Calculated properties

crystal, space group, system, functional, remark, result, measured
tetragonal RhW, P4/nmm, -, HSE06, -, C33 339.8 GPa; C44 136.3 GPa; νH 0.355; aggregate compressional wave velocity VP 5.202 km s⁻¹; aggregate shear-wave velocity VS 2.466 km s⁻¹; elastic Debye temperature θD 337.2 K, -
rhombohedral Sn2SeS3, R-3m, (0001) plane strained biaxially by +1.2%, r²SCAN, -, a-axis lattice constant 7.615 Å; c-axis length 17.94 Å; ρ 4.564 g/cc; mean nearest-neighbour distance 2.608 Å; distance from tin to the closest atom in its first coordination shell 2.584 Å; distance from Sn to its farthest first-shell neighbor 2.714 Å, -
orthorhombic Ge3SeTe2, Immm, -, GGA-PBEsol, doubtful: the gap is so narrow that the bands may be crossed or inverted, calculated electronic band gap 0.03 eV, -
trigonal Sn2SrTe3, P-3m1, -, MACE-MPA-0 (machine-learned potential), -, bulk modulus B 36 GPa, -
scheelite-type yttrium orthovanadate, -, (100) plane strained biaxially by -2%, rev-vdW-DF2, -, average volume per atom 11.6 Å³/atom, unstrained YVO4 (I41/amd): volume 13.28 Å³/atom (diffraction)
InGa3N2As2, R3m, -, PET-OMat-S (machine-learned potential), -, lowest zone-center optical phonon frequency (negative if imaginary) 37.60 1/cm, -
Hg3ZnS4, P-43m, -, MS1, -, calculated Eg^dir 0.295 eV, -
monoclinic Zn2SrF6, C2/m, (001) plane strained biaxially by +1.2%, SevenNet-l3i5+D3(BJ) (machine-learned potential), -, energy difference ΔE with respect to the unstrained lattice 1.162 meV/atom; ⟨σ∥⟩ (tension positive) 1.025 GPa, -
tetragonal Sn2Ru2LaY, P4mm, -, GGA-PBEsol, -, bulk modulus B 81 GPa, -
Mg3ZnS4, R-3m, -, PBEsol+D3(BJ), -, formation energy -1.52 eV/atom, -
Mg3HgS4, P-43m, -, GGA-PBEsol, -, GH 17.45 GPa; Hill Young's modulus EH 47.61 GPa; C11 71.28 GPa; C12 52.27 GPa; C44 26.17 GPa, -
orthorhombic Sn3Rh3Zr3Li2Na, Imm2, at p = 12 GPa, HISS, -, calculated Eg^dir 2.062 eV, -
tetragonal ZnFeY2C, P4/mmm, -, PBEsol+DMFT, -, largest local d moment surviving at long times in the paramagnet 0.330 Bohr magnetons; largest instantaneous d-shell magnetic moment 1.809 Bohr magnetons; mass enhancement m*/m 1.318, -
indium vanadate-III, -, +0.75% [010]/[001] shear strain, r²SCAN+rVV10, -, energy difference ΔE with respect to the unstrained lattice 0.115 meV/atom; shear stress 0.369 GPa, -
trigonal AlGa2InSb4, P3m1, -, PET-MAD-S 1.6 (machine-learned potential), -, average volume per atom 30.5 Å³/atom, -
orthorhombic AlGa4P4Sb, Imm2, (001) plane strained biaxially by -3%, MACE-MPA-0 (machine-learned potential), -, average volume per atom 21.7 Å³/atom, -
antifluorite dimagnesium carbide, -, (001) plane strained biaxially by +1.5%, DD-r²SCANH, -, calculated Eg^dir 2.321 eV, -
orthorhombic lithium zinc phosphide (LiZnP), Cmc21, -, MACE-MPA-0+D3(BJ) (machine-learned potential), -, max. Γ phonon freq. (computed cell) 361.9 1/cm, -
cubic ZnMg3O4, P-43m, -, GGA-PBEsol, -, average volume per atom 11.9 Å³/atom, -
orthorhombic Au4Fr4Se3S, Imm2, at p = 1.5 GPa, GGA-PBEsol, -, calculated Eg^dir 1.752 eV, -
hexagonal LuKO2, P63/mmc, +6.75% [1-100]/[11-20] shear strain, MACE-MPA-0 (machine-learned potential), without LO-TO splitting, ω_max(Γ) 519 1/cm, -
orthorhombic TlAl2Ir3Mn3Ta3, Imm2, (001) plane strained biaxially by -2.25%, GGA-PBEsol, -, lowest zone-center optical phonon frequency (negative if imaginary) 96.93 1/cm, -
trigonal Sn2WSSe5, P3m1, -, mBEEF, -, calculated electronic band gap 0.00 eV, -
SnPb4Ge5, R3m, -, GGA-PBEsol, without LO-TO splitting, ω_max(Γ) 210 1/cm, -
tetragonal Ga2MgSiN4, I-42m, at p = 3 GPa, DD-r²SCANH, -, calculated Eg^dir 5.253 eV, -
Sc2O2Se, P-3m1, -, GGA-PBEsol, -, static dielectric constant 19.3, -
ZnInGaSeS2Te, P1, -, HSE06, -, calculated electronic band gap 2.15 eV, -
Ga2Al3P5, Cm, -, GGA-PBEsol, without LO-TO splitting, ω_max(Γ) 441 1/cm, -
tetragonal vanadyl arsenate (VAsO5), P4/nmm, -, r²SCAN, doubtful: it includes the strain energy of another functional's geometry, formation energy -1.85 eV/atom, -
TaIrNi, P63/mmc, -, PET-OMat-S (machine-learned potential), -, GH 83.17 GPa; Hill Young's modulus EH 225.7 GPa; C11 403.3 GPa; C12 280.0 GPa; C13 124.7 GPa; C33 504.2 GPa, -
Nb5Ag, Cmmm, "+3% uniaxial strain along [100], other dimensions held", HSE06, -, calculated electronic band gap 0.00 eV, -
monoclinic Pd2ScAl2, C2/m, -, r²SCAN, -, density of states within about 0.2 eV of the Fermi energy 0.352 states/eV per atom, -